{"compound": "TaNbSeSTe₂", "system": "isolated sheet", "method": "PBE+rVV10L", "remark": "doubtful: it includes the strain energy of another functional's geometry", "ΔE_mix vs. isostructural 2D TaNbSe₂Te₂ and 2D TaNbS₂Te₂ [meV/atom]": -1.293}
{"compound": "rhombohedral Zr₂IrAuSn₂(11-20)", "space_group": "R3m", "system": "9.0 Å thick layer", "method": "DFT (PBEsol)", "mean nearest-neighbour (NN) spacing [angstrom]": 2.671, "slab thickness d between the centres of the outermost atoms [angstrom]": 7.209, "shortest interatomic distance [angstrom]": 2.552}
{"compound": "hexagonal La₆TiVO₁₂", "space_group": "P-62m", "method": "HSEsol", "theoretical bandgap [eV]": 0.00}
{"compound": "orthorhombic TiWSi₄(110)", "space_group": "F222", "system": "8.0 Å thick layer", "method": "DFT (PBE)", "density of states within about 0.2 eV of the Fermi energy [states/eV per atom]": 0.490}
{"compound": "tetragonal CoNiIn₂", "space_group": "P4/mmm", "method": "PET-OMat-S (machine-learned potential)", "arithmetic mean of the Voigt and Reuss shear moduli [GPa]": 38.39, "isotropic Young's modulus in the Voigt–Reuss–Hill (VRH) scheme [GPa]": 103.6, "elastic tensor component C11 [GPa]": 138.6, "elastic tensor component C12 [GPa]": 101.7, "elastic tensor component C13 [GPa]": 103.7, "elastic tensor component C33 [GPa]": 140.1}
{"compound": "rock salt YbS(001)", "system": "8.5 Å thick layer", "method": "DFT (PBE)", "electron work function [eV]": 2.47}
{"compound": "monoclinic TiW₄(100)", "space_group": "C2/m", "system": "12.8 Å thick layer", "method": "DFT (PBE)", "density of states within about 0.2 eV of the Fermi energy [states/eV per atom]": 0.684}
{"compound": "monoclinic InGaAl₂N₄", "space_group": "Pm", "system": "Ga_Al× (site 1 of 2), 32 atoms per supercell, pure elements as reference", "method": "PBE+D3(BJ)", "remark": "doubtful: it includes the strain energy of another functional's geometry", "formation enthalpy [eV]": 1.94}
{"compound": "orthorhombic InAl₂GaSb₄", "space_group": "Pmm2", "method": "DFT (PBE)", "hole effective mass (harmonic mean over directions) [m₀]": 0.060, "arithmetic mean of the Voigt and Reuss shear moduli [GPa]": 26.21, "isotropic Young's modulus in the Voigt–Reuss–Hill (VRH) scheme [GPa]": 65.84, "highest zone-center phonon frequency of the computed cell [1/cm]": 306.5, "E_mix (ref. InGa₃Sb₄ and InAl₃Sb₄, both Pmm2) [meV/atom]": 1.130, "VRH Poisson's ratio": 0.256}
{"compound": "tetragonal K₃BaSe₂Cl", "space_group": "P4/mmm", "system": "V_Cl×, periodic cell with 28 atoms", "method": "DFT (PBEsol)", "remark": "doubtful: the moment doesn't fit the electron count, so bands are partly filled on this k-mesh", "net spin magnetic moment per cell [Bohr magnetons]": 0.750, "largest local magnetic moment (spin contribution) [Bohr magnetons]": 0.009}
{"compound": "trigonal Cd₃S₂Se(11-20)", "space_group": "P3m1", "system": "8.5 Å thick layer", "method": "DFT (PBE)", "ionization energy [eV]": 5.90}
{"compound": "rhombohedral ordered Cr₂S₁.₅Se₁.₅", "space_group": "R3", "method": "DFT (PBEsol)", "largest local magnetic moment (spin contribution) [Bohr magnetons]": 2.587}
{"compound": "cubic Ag₂O(111)", "space_group": "Pn-3m", "system": "8.1 Å thick layer", "method": "PBE+D3(BJ)", "E_vac − E_CBM [eV]": 4.58}
{"compound": "monoclinic AlBr₃", "space_group": "C2/m", "system": "isolated sheet, 1L", "method": "HSE06@PBE", "E_vac − E_CBM [eV]": 2.61}
{"compound": "Fe2PtCo", "space_group": "Pmmm", "system": "(110) surface, 8.5 Å film", "method": "rSCAN", "theoretical bandgap [eV]": 0.00}
{"compound": "tetragonal ordered GaAs₀.₂Sb₀.₈", "space_group": "I-4m2", "method": "PET-MAD-S 1.6 (machine-learned potential)", "heat of formation [eV/atom]": -0.26}
{"compound": "Sb", "system": "(0001) film, about 15 Å thick, with As for the outermost Sb", "method": "DFT (PBE)", "remark": "doubtful", "density of states within about 0.2 eV of the Fermi energy [states/eV per atom]": 0.114}
{"compound": "rhombohedral Ga₂NAs", "space_group": "R3m", "system": "Oᵢ×, 28 atoms per supercell, pure elements as reference", "method": "DFT (r2SCAN)", "remark": "doubtful: it includes the strain energy of another functional's geometry", "formation enthalpy [eV]": -3.13}
{"compound": "tetragonal ordered Mg₀.₅Cd₀.₅Te(110)", "space_group": "I-42d", "system": "4.6 Å thick layer", "method": "HSE06@PBE", "ionization energy [eV]": 6.10}
{"compound": "orthorhombic KHg₂", "space_group": "Imma", "method": "DFT (PBEsol)", "heat of formation [eV/atom]": -0.27, "experiment": "formation enthalpy = -20 kcal/mol (298 K)"}
{"compound": "Heusler TiAlCo2", "space_group": "Fm-3m", "method": "rSCAN", "remark": "doubtful", "density of states within about 0.4 eV of the Fermi energy [states/eV per atom]": 0.354, "electron spin polarization in an energy window around E_F [%]": 83.23, "largest local magnetic moment (spin contribution) [Bohr magnetons]": 0.833, "experiment": "ordered moment = 0.35 μB (for Co)"}
{"compound": "BC8 Si(001)", "system": "13.3 Å layer with hydrogen surface passivation", "method": "hybrid DFT (HSE06)", "E_vac − E_CBM [eV]": 4.02}
{"compound": "monoclinic InGa₂Al₃N₆", "space_group": "Pm", "system": "Gaᵢ×, 24 atoms per supercell, pure elements as reference", "method": "DFT (r2SCAN)", "formation enthalpy [eV]": 8.32}
{"compound": "orthorhombic NbWMo₂S₈", "space_group": "Pmm2", "system": "Bi_S (next to 1 Mo and 2 Nb), sublattice concentration 1/16", "method": "r2SCAN+rVV10", "remark": "doubtful: it includes the strain energy of another functional's geometry", "energy of substitution [eV]": 2.38}
{"compound": "rhombohedral ordered Si₀.₅Ge₀.₅(10-10)", "space_group": "R-3m", "system": "6.9 Å layer with hydrogen surface passivation", "method": "DFT (r2SCAN)", "remark": "doubtful: it includes the strain energy of another functional's geometry", "excess energy per unit surface area vs. the bulk and free H₂ molecules [J/m²]": 0.346}
{"compound": "Si7Ge4Sn3", "space_group": "Cm", "method": "WC", "remark": "doubtful: it includes the strain energy of another functional's geometry", "heat of formation [eV/atom]": 0.08}
{"compound": "Li2ZnGe", "space_group": "F-43m", "system": "(110) surface, 10.8 Å film", "method": "DFT (r2SCAN)", "electron work function [eV]": 3.29}
{"compound": "KLi4NbO5", "space_group": "P-1", "system": "neutral Li-on-Nb antisite, 44-atom cell", "method": "DFT (r2SCAN)", "average nearest-neighbor outward relaxation at the defect site [angstrom]": 0.013, "maximum atomic displacement in the host lattice [angstrom]": 0.395}
{"compound": "monoclinic TiTaV₂O₈", "space_group": "P2/m", "method": "PW91", "remark": "doubtful: it includes the strain energy of another functional's geometry", "heat of formation [eV/atom]": -2.64}
{"compound": "chalcopyrite AgGaS₂(110)", "space_group": "I-42d", "system": "4.0 Å thick layer", "method": "SevenNet-0 (machine-learned potential)", "surface energy σ [J/m²]": 0.28}
{"compound": "trigonal AlB₂P₃(11-20)", "space_group": "P3m1", "system": "8.5 Å thick layer", "method": "HSEsol", "theoretical bandgap [eV]": 1.09}
{"compound": "tetragonal CoNi₂Cu", "space_group": "P4mm", "method": "DFT (PBE)", "V/N [Å^3/atom]": 11.1}